Simulation summary

YNi4B [P6/mmm]; PBEsol; N(E) within ~0.4 eV of E$_F$ 0.584 states/eV per atom
Cu$_4$Ni$_3$Ru [Cmm2]; BEEF-vdW (remark: doubtful); E$_{form}$ 0.1 eV/atom
BaN$_2$Zr [P4/nmm], +1.5% uniaxial strain along [001]; r²SCAN; directional harmonic mean hole mass ⟨1/m$_h$*⟩⁻¹ 0.542 m0; energy relative to the unstrained structure 1.093 meV atom⁻¹; applied uniaxial stress (σ > 0 for tension) 1.385 GPa
AuIn$_2$ [Pnma], +1.6% biaxial strain in the (100) plane; AM05; N(E) within ~0.4 eV of E$_F$ 0.396 states/eV per atom
GaI$_4$In$_2$K [P2/m]; HSE06; calculated energy band gap 1.9 eV
FePd3 [Pmmn], spins parallel; r²SCAN; highest spin moment of any atom 3.497 μB; vs experiment: FePd3 (Cu3Au type, Pm-3m): ordered moment = 2.7 μB (for Fe)
CoFeNiPd [P2/m]; PBEsol (remark: without LO-TO splitting); ω$_{max}$(Γ) 292 cm^-1
Ag$_6$O$_6$Se [R$\bar{3}$], +1% biaxial strain in the (11-20) plane; r²SCAN; c 6.547 Å; mass density 7.614 g/cc; mean distance to the closest neighbouring atom 1.995 Å; shortest O nearest-neighbour distance 1.839 Å; longest O bond length in the first coordination shell 1.840 Å; lattice strain Δd/d$_0$ of the (11$\bar{2}$0) planes -1.321 %
CS$_{14}$ [R$\bar{3}$m], at 1 GPa; optB88-vdW; conduction-band effective mass 0.49 m0
CrWN2 [R3m], spins 120° spiral; LDA; N(E) within ~0.4 eV of E$_F$ 0.533 states/eV per atom; highest spin moment of any atom 1.625 μB
LaPtGaO6 [P312]; OFR2; calculated energy band gap 0.0 eV
Na2ZnSiSe4 [I-4], at 6 GPa; HSE06; average volume per atom 22 Å3/atom
AlMgScTe$_4$ [I$\bar{4}$], -1% uniaxial strain along [110]; PBEsol; conduction-band effective mass 0.50 m0
NbVRu4Zn2 [P4/mmm], +1% uniaxial strain along [110]; r²SCAN; lattice parameter a 3.087 Å; c 11.79 Å; mass density 10.03 g/cc; mean distance to the closest neighbouring atom 2.615 Å; shortest Nb nearest-neighbour distance 2.660 Å; longest Nb bond length in the first coordination shell 2.680 Å
NbMoO5 [Pmma], on the lattice of IrMoO5; rMS-RPBEl; calculated energy band gap 0.0 eV
cubic Al$_3$Zr; SevenNet-l3i5 (machine-learned potential); E$_{form}$ -0.5 eV/atom; vs experiment: Al3Zr (I4/mmm): formation enthalpy = -206 kJ/mol (at 298 K, by solution calorimetry)
Ge$_3$Ni$_2$Sc$_2$ [Cmcm]; r²SCAN+rVV10 (remark: doubtful: it includes the strain energy of another functional's geometry); E$_{form}$ -0.7 eV/atom
CoInMn$_2$ [F$\bar{4}$3m], +3.6% biaxial strain in the (001) plane; PET-OMat-S (machine-learned potential); average volume per atom 15 Å3/atom
CS$_2$ [P4$_2$/mnm], +2.25% biaxial strain in the (001) plane; vdW-DF; energy relative to the unstrained structure 0.707 meV atom⁻¹; direction-averaged in-plane stress σ$_{ip}$ (positive for tension) 0.165 GPa
Sn$_2$Sr$_3$Zn$_2$ [Immm], -3% biaxial strain in the (001) plane; r²SCAN; lattice parameter a 4.463 Å; b 4.740 Å; c 19.77 Å; mass density 5.011 g/cc; mean distance to the closest neighbouring atom 2.924 Å; shortest Zn nearest-neighbour distance 2.470 Å
Ga$_{12}$Zr [Fm$\bar{3}$m]; PBEsol; N(E) within ~0.4 eV of E$_F$ 0.459 states/eV per atom; stiffness matrix element C11 56.14 GPa; stiffness matrix element C12 58.00 GPa; stiffness matrix element C44 35.28 GPa
As$_4$BeGe$_2$Sn [I$\bar{4}$2m]; PET-MAD-S 1.6 (machine-learned potential); stiffness matrix element C11 79.67 GPa; stiffness matrix element C12 48.51 GPa; stiffness matrix element C13 40.79 GPa; stiffness matrix element C33 42.44 GPa; stiffness matrix element C44 13.12 GPa
AuNi$_2$Pd$_9$ [P4/mmm], at 3 GPa; LDA; net magnetic moment μ 0.2 μB/atom
Cs$_2$F$_6$LiRh [Fm$\bar{3}$m]; r²SCAN (remark: doubtful); directional harmonic mean hole mass ⟨1/m$_h$*⟩⁻¹ 9.153 m0